DFT results

| formula | space group | method | remark | result | experimental value |
|---|---|---|---|---|---|
| Mg(IO$_{3}$)$_{2}$ | P2$_{1}$, monoclinic | hybrid DFT (HSE06) | - | theoretical least direct gap 5.17 eV; theoretical band gap with spin-orbit coupling 5.10 eV; density 4.48 g/cm³; energy above competing phases -120 meV/atom | - |
| CaGaTeBr$_{3}$ | P3m1, trigonal | hybrid DFT (HSE06) | - | theoretical least direct gap 2.69 eV | - |
| K$_{2}$SnO$_{3}$ | Pnma, orthorhombic | hybrid DFT (HSE06) | - | theoretical least direct gap 3.93 eV; theoretical band gap with spin-orbit coupling 3.94 eV | - |
| Ge$_{2}$TeCl$_{2}$ | P$\bar{3}$m1, trigonal | hybrid DFT (HSE06) | - | theoretical least direct gap 2.29 eV | - |
| NaHoTi$_{2}$O$_{6}$ | P2$_{1}$/m, monoclinic | hybrid DFT (HSE06) | 4f levels left out | theoretical least direct gap 3.90 eV | - |
| LiIO3 | P63 | hybrid DFT (HSE06) | - | theoretical least direct gap 5.34 eV; theoretical band gap with spin-orbit coupling 5.20 eV | band gap 4.0 eV (room-temperature experimental gap) |
| Hg2MoO2F4 | C2 | hybrid DFT (HSE06) | - | theoretical least direct gap 3.07 eV | - |
| Ca$_{3}$Co$_{2}$O$_{6}$ | C2/m, monoclinic | hybrid DFT (HSE06) | - | theoretical least direct gap 3.91 eV | Ca3Co2O6 (R-3c): band gap 1.35 eV (film, UV-visible absorption) |
| Ga$_{3}$SbSe$_{2}$Br$_{2}$ | Imm2, orthorhombic | HSE06+D3 | - | theoretical least direct gap 1.70 eV; density 4.82 g/cm³; energy above competing phases 40 meV/atom | - |
| PbICl | Pnma, orthorhombic | hybrid DFT (HSE06) | - | theoretical least direct gap 3.59 eV | - |
| ScHO | F$\bar{4}$3m, cubic | hybrid DFT (HSE06) | - | theoretical least direct gap 5.01 eV | - |
| ZnBe4S5 | C2 | hybrid DFT (HSE06) | - | theoretical least direct gap 4.10 eV; density 2.84 g/cm³; energy above competing phases 22 meV/atom | - |
| KNa3H4 | R-3m | hybrid DFT (HSE06) | - | theoretical least direct gap 4.71 eV | - |
| CsKAu2 | Fm-3m | hybrid DFT (HSE06) | - | theoretical least direct gap 1.78 eV | - |
| Ge$_{4}$Te$_{3}$I$_{2}$ | P$\bar{3}$m1, trigonal | hybrid DFT (HSE06) | - | theoretical least direct gap 0.87 eV | - |
| Rb$_{2}$HgO$_{2}$ | I4/mmm, tetragonal | hybrid DFT (HSE06) | - | theoretical least direct gap 3.64 eV; density 5.37 g/cm³; energy above competing phases -233 meV/atom | - |
| TlAgSe | Pnma, orthorhombic | hybrid DFT (HSE06) | - | theoretical least direct gap 1.20 eV | - |
| Hg$_{2}$NbCl$_{7}$ | Cm, monoclinic | hybrid DFT (HSE06) | - | theoretical least direct gap 2.34 eV | - |
| Li$_{2}$HgSiTe$_{4}$ | I$\bar{4}$, tetragonal | hybrid DFT (HSE06) | - | theoretical least direct gap 2.49 eV; density 5.05 g/cm³; energy above competing phases -8 meV/atom | - |
| LaLuO$_{3}$ | Pnma, orthorhombic | hybrid DFT (HSE06) | - | theoretical least direct gap 6.36 eV | optical gap 5.6 eV (perovskite) |
| Au$_{2}$Se | P4/nmm, tetragonal | hybrid DFT (HSE06) | - | theoretical least direct gap 1.11 eV | - |
| ordered TlI$_{0.5}$Cl$_{0.5}$ | Fm$\bar{3}$m, cubic | hybrid DFT (HSE06) | - | theoretical least direct gap 2.26 eV | - |
| CuSe$_{3}$Br | Pmna, orthorhombic | hybrid DFT (HSE06) | - | theoretical least direct gap 1.97 eV | - |
| Ba$_{2}$HgBr$_{6}$ | R$\bar{3}$, rhombohedral | hybrid DFT (HSE06) | - | theoretical least direct gap 3.14 eV | - |
| K$_{2}$NaAlAs$_{2}$ | Ibam, orthorhombic | hybrid DFT (HSE06) | - | theoretical least direct gap 2.17 eV | - |
| RbN$_{4}$Cl | P$\bar{4}$m2, tetragonal | hybrid DFT (HSE06) | - | theoretical least direct gap 5.20 eV | - |
| SrGeS$_{2}$ | P2$_{1}$/c, monoclinic | r²SCANh | - | theoretical least direct gap 2.32 eV; density 3.75 g/cm³ | - |
| LiZnN | F$\bar{4}$3m, cubic | hybrid DFT (HSE06) | - | theoretical least direct gap 1.81 eV | band gap 1.98 eV (photoacoustic spectroscopy) |
| Ba$_{2}$B$_{3}$S$_{6}$Br | P$\bar{6}$, hexagonal | hybrid DFT (HSE06) | - | theoretical least direct gap 3.56 eV; density 2.76 g/cm³; energy above competing phases 44 meV/atom | - |
| NbReO6 | I4mm | hybrid DFT (HSE06) | - | theoretical least direct gap 1.45 eV | - |
| CaAl$_{4}$O$_{7}$ | R$\bar{3}$, rhombohedral | hybrid DFT (HSE06) | - | theoretical least direct gap 5.06 eV | - |
| K$_{2}$LiGaBi$_{2}$ | Ibam, orthorhombic | hybrid DFT (HSE06) | - | theoretical least direct gap 0.65 eV | - |